First-principles data

We ran HSE06@PBE on Sr4ICl7 (Pm, No. 6) and found that its theoretical electronic band gap is 5.43 eV. We ran DFT-LDA on Mg3S2Se (P-6m2, No. 187) and found that its electron band mass is 0.46 m_e. We ran DFT-LDA on W2Hf2SeSTe6 (Pm, No. 6) and found that its average volume per atom is 24.7 Å^3/atom. When monoclinic ZnWO4 (-0.5% biaxial strain in the (001) plane) is calculated with GGA-PBE (remark: doubtful), the hole effective mass mh* harmonically averaged over directions is 1.691 m_e. When BaSrV2O6 (P-6m2, No. 187) is calculated with CHGNet 0.3.0 (machine-learned potential), the polycrystalline shear modulus in the Voigt-Reuss-Hill approximation is 16.74 GPa, the VRH-averaged elastic modulus E is 46.25 GPa, the elastic tensor component C11 is 107.1 GPa, the elastic tensor component C12 is 52.75 GPa, the elastic tensor component C13 is 30.52 GPa and the elastic tensor component C33 is 143.8 GPa. We ran PBE+D3(BJ) on B2NP (Cmm2) (at 1.5 GPa) (remark: doubtful: the gap is so narrow that the bands may be inverted) and found that its hole effective mass mh* harmonically averaged over directions is 0.430 m_e. We ran GGA-PBEsol on Ta4W4SiCN4 (C222, No. 21) (on the lattice of Ta4Nb4SiCN4) and found that its theoretical electronic band gap is 0.00 eV. When Te-I (-1% biaxial strain in the (0001) plane) is calculated with PBE+D3(BJ), the average volume per atom is 31.4 Å^3/atom. In experiments on unstrained Te (P3221), the volume is 33.77 Å³/atom (diffraction).